Simulation summary

intermetallic Ni<sub>2</sub>CuSn<sub>4</sub> (space group R-3m), +2% biaxial strain in the (0001) plane by OFR2 → density of states within about 0.2 eV of the Fermi level 0.362 states/eV per atom
Ag5Ge (space group C2/m) by r2SCAN → density of states within about 0.2 eV of the Fermi level 0.264 states/eV per atom
intermetallic Mo<sub>3</sub>Rh (space group Pm-3n) by HSE03 → calculated band gap 0.00 eV
PdAgBr<sub>6</sub> (palladium silver bromide) (space group C2/m), +1.5% biaxial strain in the (001) plane by r²SCAN+D3(BJ) → lattice constant a 6.669 Å, lattice constant b 10.90 Å, lattice constant c 6.668 Å, density 4.940 g/cm³, mean distance to the nearest neighbour 2.513 Å, shortest distance from Pd to its first shell of neighbours 2.493 Å
intermetallic CrPd<sub>5</sub>Cu<sub>2</sub> (space group I4/mmm) by HSE06 (remark: not the ground state; doubtful: the cell isn't fully relaxed) → volume 14.3 Å³/atom
C<sub>3</sub>H<sub>3</sub>ClN<sub>2</sub>O<sub>3</sub> (space group P2<sub>1</sub>/m) by r²SCAN+D4 → calculated band gap 3.39 eV
nickeline (NiAs), +3% biaxial strain in the (10-10) plane by r2SCAN → lowest optical phonon at the zone centre (negative if imaginary) 105.0 cm⁻¹
ZrGeO4 (space group I41/amd) by DD-r²SCANH → calculated smallest direct gap 7.108 eV
intermetallic Ti<sub>3</sub>Cu<sub>2</sub>In<sub>3</sub> (space group P-62m) by SevenNet-l3i5 (machine-learned potential) → bulk modulus 92 GPa
ordered SrZr<sub>0.5</sub>Hf<sub>0.5</sub>O<sub>3</sub> (space group P2<sub>1</sub>/c) by r2SCAN → volume 13.8 Å³/atom
AlNbO4 (space group P21212), +0.5% biaxial strain in the (100) plane by r2SCAN → calculated band gap 2.73 eV
Ti<sub>3</sub>IrNi<sub>3</sub>Si<sub>5</sub> (titanium iridium nickel silicide) (space group R3m), +2% biaxial strain in the (0001) plane by PBEsol → density of states within about 0.4 eV of the Fermi level 0.515 states/eV per atom, energy relative to the unstrained cell 8.956 meV/atom, mean in-plane stress, positive in tension 4.638 GPa
intermetallic Ti<sub>3</sub>Ni<sub>2</sub>Al (space group P4/mmm) by r2SCAN → formation energy -0.37 eV/atom
Ta3WAs4 (space group Cc) by PBEsol → formation energy -0.42 eV/atom
Cs4RbCuSb2 (space group R-3m), +2% uniaxial strain along [1-100], other dimensions held by LDA (remark: doubtful: the gap is so narrow that the bands may be inverted) → hole mass (harmonic mean over directions) 0.875 m_e
ordered Cd<sub>0.5</sub>Hg<sub>0.5</sub>Se<sub>0.75</sub>Te<sub>0.25</sub> (space group P3m1) by TASK → calculated smallest direct gap 0.185 eV
intermetallic CoNiAg<sub>2</sub> (space group P-6m2) by PBEsol → net magnetic moment 0.50 μB/atom
MnNi<sub>2</sub>As (manganese nickel arsenide) (space group P4/mmm), -0.8% biaxial strain in the (001) plane by r2SCAN → net magnetic moment 0.08 μB/atom
intermetallic MgIn (space group C2/m) by r2SCAN → volume 23.1 Å³/atom; vs experimental value: MgIn (P4/mmm): volume 23.03 Å³/atom (diffraction)
Ni9ZnBi2 (space group P4/mmm) by PBEsol → volume 12.5 Å³/atom
In2ZnTe2 (space group P21/m) by PET-OMAD-S (machine-learned potential) → formation energy -0.16 eV/atom
intermetallic MnGa<sub>4</sub> (space group Im-3m) by r²SCAN+rVV10 (remark: not the ground state) → volume 16.9 Å³/atom
Bi<sub>3</sub>SbO<sub>2</sub>S<sub>4</sub> (space group Cm), at 4.5 GPa by r2SCAN → volume 20.8 Å³/atom
MoMnFeGa (space group F-43m) by PET-OMat-S (machine-learned potential) → formation energy -0.07 eV/atom